How well do first-principles methods describe tetragonal BaWO4?

### Highest zone-center phonon (calculated without LO-TO splitting)
| source | value | notes |
|---|---|---|
| r2SCAN0 | 978 cm⁻¹ | calculated |
| vdW-DF2 | 876 cm⁻¹ | calculated |
| r2SCAN, harmonic | 938 cm⁻¹ | calculated |
| BLYP | 887 cm⁻¹ | calculated |
| SCAN | 948 cm⁻¹ | calculated |
| HSE06 | 959.5 cm⁻¹ | calculated |
| PBEsol | 919.5 cm⁻¹ | calculated |
| r2SCAN | 938 cm⁻¹ | calculated |
| LDA | 932 cm⁻¹ | calculated |
| PBE+U | 902 cm⁻¹ | calculated |
| B3LYP | 937 cm⁻¹ | calculated |
| PBE | 904 cm⁻¹ | calculated |
| PBE0 | 959 cm⁻¹ | calculated |
| vdW-DF3-opt2 | 912 cm⁻¹ | calculated |
| expt. | 926 cm⁻¹ | scheelite, single crystal, 300 K, Raman scattering |

### Formation energy
| source | value | notes |
|---|---|---|
| HSE06 | -2.688 eV/atom | calculated |
| RPBE | -2.577 eV/atom | calculated |
| PBE0 | -2.704 eV/atom | calculated |
| PBE+D3 | -2.702 eV/atom | calculated |
| HSEsol | -2.72 eV/atom | calculated |
| MS2 | -2.687 eV/atom | calculated |
| LDA | -2.976 eV/atom | calculated |
| PBE | -2.684 eV/atom | calculated |
| optPBE-vdW | -2.902 eV/atom | calculated |
| vdW-DF3-opt2 | -2.84 eV/atom | calculated |
| vdW-DF-cx | -2.744 eV/atom | calculated |
| PBEsol | -2.699 eV/atom | calculated |
| r2SCAN | -2.877 eV/atom | calculated |
| r2SCAN+D4 | -2.902 eV/atom | calculated |
| expt. | -1703 kJ/mol, or -2.942 eV/atom | formation enthalpy, 298 K |

### Lattice constant a
| source | value | notes |
|---|---|---|
| MS2 | 5.633 Å | calculated |
| revPBE+D3 | 5.662 Å | calculated |
| LDA | 5.546 Å | calculated |
| BEEF-vdW | 5.717 Å | calculated |
| LAK | 5.675 Å | calculated |
| r2SCAN | 5.653 Å | calculated |
| PBE+D3 | 5.645 Å | calculated |
| SCAN | 5.627 Å | calculated |
| PBEsol | 5.613 Å | calculated |
| HSE06 | 5.657 Å | calculated |
| revTPSS | 5.655 Å | calculated |
| PBE | 5.7 Å | calculated |
| B3LYP | 5.71 Å | calculated |
| PBE0 | 5.654 Å | calculated |
| expt. | 5.6 Å | H0_4 type, tetragonal, X-ray diffraction |
| expt. | 5.61 Å | - |
| expt. | 5.64 Å | tetragonal |